{"compound": "RbAlTe2", "space_group": "I4/mcm", "system": "on the lattice of KAlTe2", "method": "B3PW91", "computed bandgap [eV]": 2.96}
{"compound": "CuCdSb₂", "space_group": "No. 38", "system": "on the lattice of AuCuSb2", "method": "HISS+SOC", "computed bandgap [eV]": 0.00}
{"compound": "In₄NP₂Bi", "space_group": "No. 25", "method": "sX-LDA", "computed bandgap [eV]": 0.00}
{"compound": "HfSn₂O₄", "space_group": "No. 135", "method": "RS-DDH", "computed bandgap [eV]": 3.09}
{"compound": "xenotime-type GdAsO₄", "system": "+3.38% shear strain between [110] and [001]", "method": "HSE", "computed bandgap [eV]": 6.05}
{"compound": "HfSiO4", "space_group": "P63mc", "method": "evGW0@r²SCAN", "computed bandgap [eV]": 7.45, "lab value": "HfSiO4 (amorphous): band gap = 6.0 eV"}
{"compound": "CdRu₂Hf", "space_group": "No. 123", "method": "r²SCAN", "computed bandgap [eV]": 0.00}
{"compound": "LiSr2LaSe4", "space_group": "P2/m", "method": "r²SCAN", "computed bandgap [eV]": 1.88}
{"compound": "AlAuLa", "space_group": "No. 44", "method": "optB88-vdW", "computed bandgap [eV]": 0.00}
{"compound": "Sn₄Ni₃", "space_group": "No. 12", "system": "at 15 GPa", "method": "GGA-PBEsol", "computed bandgap [eV]": 0.00, "lab value": "Sn4Ni3 (C2/m) at ambient pressure: band gap = 0 eV (metallic, no gap)"}
{"compound": "InBSb₂", "space_group": "No. 115", "system": "-1% uniaxial strain along [100]", "method": "TM", "computed bandgap [eV]": 0.00}
{"compound": "Zn₂Sr₃O₅", "space_group": "No. 71", "method": "r²SCAN", "computed bandgap [eV]": 0.60}
{"compound": "Pt₃RhMo₄", "space_group": "No. 38", "method": "GGA-PBEsol", "computed bandgap [eV]": 0.00}
{"compound": "In3Al2PSb4", "space_group": "R3m", "system": "+3% biaxial strain in the (0001) plane, other dimensions held", "method": "optB86b-vdW", "computed bandgap [eV]": 0.00}
{"compound": "rutile GeO₂", "space_group": "No. 136", "system": "+1.6% uniaxial strain along [001], other dimensions held", "method": "evGW@r²SCAN", "computed bandgap [eV]": 4.47, "lab value": "unstrained GeO2 (rutile, P42/mnm): band gap = 4.6 eV (single crystal, spectroscopic ellipsometry)"}
{"compound": "BiHfMg", "space_group": "No. 129", "method": "HSE", "computed bandgap [eV]": 0.00}
{"compound": "Zn₃Cd₃S₂Te₄", "space_group": "No. 156", "system": "+2.25% shear strain between [1-100] and [0001]", "method": "GW (G0W0 from r²SCAN)", "computed bandgap [eV]": 1.01}
{"compound": "Ta2NbRu", "space_group": "P4/mmm", "method": "PBEsol+DMFT", "computed bandgap [eV]": 0.00}
{"compound": "wurtzite BeO", "space_group": "P63mc", "method": "revPBE0", "computed bandgap [eV]": 10.32, "lab value": "band gap = 10.6 eV (wurtzite)"}
{"compound": "AlIn₂Sc₂N₅", "space_group": "No. 160", "system": "on the lattice of Sc2Ga2AlN5", "method": "HSE", "computed bandgap [eV]": 3.05}
{"compound": "Y₂LuLaO₆", "space_group": "No. 6", "system": "+0.5% uniaxial strain along [100]", "method": "r²SCAN", "computed bandgap [eV]": 4.41}
{"compound": "VMn2Si", "space_group": "Fm-3m", "system": "at 7.5 GPa", "method": "HISS", "computed bandgap [eV]": 0.00}
{"compound": "BSF", "space_group": "No. 160", "method": "HSE06+D3(BJ)", "computed bandgap [eV]": 5.02}
{"compound": "GeBr2", "space_group": "P-3m1", "method": "GLLB-SC", "computed bandgap [eV]": 3.60}